Benchmark for YFe4Al8 (I4/mmm)

### Lattice constant a
| source | value | notes |
|---|---|---|
| PBEsol | 8.632 Å | calculated |
| PBE | 8.698 Å | calculated |
| expt. | 8.72 Å | CeMn4Al8 type (ordered ThMn12), X-ray diffraction |

### Lattice constant c
| source | value | notes |
|---|---|---|
| PBE | 5.023 Å | calculated |
| PBEsol | 4.982 Å | calculated |
| expt. | 5.045 Å | single crystal, single-crystal X-ray diffraction |
| expt. | 5.04 Å | CeMn4Al8 type (ordered ThMn12), X-ray diffraction |